DFT results

## AlGa in P4/mmm, at 8 GPa
PBE results
remark: doubtful
DOS within ~0.2 eV of EF: 0.349 states/eV per atom

## Hg₅SSe₄ in R3m, under uniaxial strain of +2% in the [0001] direction
r²SCAN results
V/N: 29.2 Å3/atom

## Ag₄CuNiSb₂ in Pmm2
PBE results
computed electronic band gap: 0.00 eV

## zinc telluride (ZnTe) in R3m
mBJ results
direction-averaged hole mass mh (harmonic mean): 0.332 mₑ
observed: ZnTe (zincblende, F-43m): hole mass = 0.65 m_e (300 K)

## BiTaTe₄ in Pmn2₁, under biaxial strain of -1.6% in the (001) plane
PBE+D3(BJ) results
longest Te–neighbour distance in the first coordination sphere: 3.091 angstrom
strain perpendicular to the (001) plane: 1.485 %

## Ag in Im-3m
PBE results
V/N: 18.0 Å3/atom
observed: Ag (Fm-3m): volume = 16.87 Å³/atom (diffraction)

## SnGe₃Te₄ in Cm, under biaxial strain of -1.5% in the (001) plane
PBEsol results
remark: doubtful: this method may have relaxed the cell to another structure than the given one
E_strained − E_unstrained: 1.282 meV per atom
mean biaxial stress (tension positive): -0.544 GPa

## SnMoSe₄ in P6̄m2
LDA results
remark: doubtful: it includes the strain energy of another functional's geometry
ΔHf: -0.29 eV atom⁻¹

## V3Al in Pm-3n, spins ferromagnetic
PBE results
V/N: 14.0 Å3/atom

## Cu₂SSe in P6̄m2
SevenNet-0 (machine-learned potential) results
ΔHf: -0.14 eV atom⁻¹

## I in Fmmm
PBEsol+D3 results
DOS within ~0.4 eV of EF: 0.501 states/eV per atom
highest zone-center phonon frequency of the computed cell: 156.7 1/cm

## zirconium titanate (ZrTiO₄) in I4̄m2, under biaxial strain of +2% in the (001) plane
PBE results
direction-averaged hole mass mh (harmonic mean): 2.486 mₑ
E_strained − E_unstrained: 7.824 meV per atom
mean biaxial stress (tension positive): 4.749 GPa

## AgZn₂InS₄ in I4̄2m
SevenNet-0 (machine-learned potential) results
minimum optical phonon frequency ω_min at the Γ point (imaginary modes negative): 64.18 1/cm

## Cu₄OS in P4̄3m, under uniaxial strain of +2% in the [111] direction
PBE results
remark: doubtful
uniaxial stress (tension positive): -0.177 GPa

## SnSiO₄ in C2
PBEsol results
effective mass of electrons: 0.62 mₑ

## CdHg₃S₂Se₂ in P3m1
SCAN results
remark: doubtful: it includes the strain energy of another functional's geometry
ΔHf: -0.34 eV atom⁻¹

## zinc aluminate spinel in Fd3̄m, under biaxial strain of +3% in the (001) plane
MACE-MPA-0 (machine-learned potential) results
E_strained − E_unstrained: 13.44 meV per atom
mean biaxial stress (tension positive): 7.088 GPa

## ZrPt₃Si₃Ge in Pm, external pressure of 4 GPa
PBEsol results
DOS within ~0.2 eV of EF: 0.421 states/eV per atom

## ScInSe₂Te, freestanding sheet, lattice parameters set to ScAsSe₂Te values
LDA results
remark: doubtful
WF: 5.51 eV

## In8P3As5 in Pm
PET-OMat-S+D3(BJ) (machine-learned potential) results
minimum optical phonon frequency ω_min at the Γ point (imaginary modes negative): 34.31 1/cm

## CuPt-ordered GaAlAs₂, external pressure of 1.5 GPa
GFN1-xTB (tight binding) results
minimum optical phonon frequency ω_min at the Γ point (imaginary modes negative): 40.06 1/cm

## W₃Ti₂Si₄ in C2/m
r²SCAN results
DOS within ~0.2 eV of EF: 0.503 states/eV per atom

## fluorite-type LuH2 in Fm-3m, -0.75% biaxial strain in the (110) plane
r²SCAN+D3(BJ) results
DOS within ~0.2 eV of EF: 0.179 states/eV per atom
average vF: 7.722 10⁵ m/s
E_strained − E_unstrained: 1.076 meV per atom
mean biaxial stress (tension positive): -1.681 GPa

## BaSrTi2O6 in Amm2, +1.2% shear strain between [010] and [001]
PBE results
remark: doubtful
direction-averaged hole mass mh (harmonic mean): 1.253 mₑ